First-principles data

Compound	Space group	Functional	Result	measured
SrAu2	Imma	r²SCAN+rVV10	mean atomic volume 24.1 Å3/atom	volume = 24.15 Å³/atom (diffraction)
alpha-zirconium nitride iodide	-	hybrid DFT (HSE06)	calculated band gap 2.19 eV	-
Li2PbSn	I4/mmm	DFT (r2SCAN)	electrical resistivity of a square nanowire 8 nm wide at 300 K (r2SCAN) 19.6 μΩ-cm	-
BSCl	P21/c	hybrid DFT (HSE06)	calculated smallest direct gap 5.05 eV	-
Cu2InCrS4	Pm	DFT (r2SCAN)	ΔHf -0.64 eV per atom	-
Li4Pb2Si3O12	R-3c	DFT (r2SCAN)	ion-clamped dielectric constant (r²SCAN) 3.40	-
CuZnP	P63mc	DFT (r2SCAN)	calculated band gap 0.00 eV	-
K2P3	Fmmm	r²SCAN+rVV10 with independent particles and r²SCAN+rVV10's gap	ε∞ (IPA) 6.95; polarization anisotropy of the absorption onset 0.44 eV	-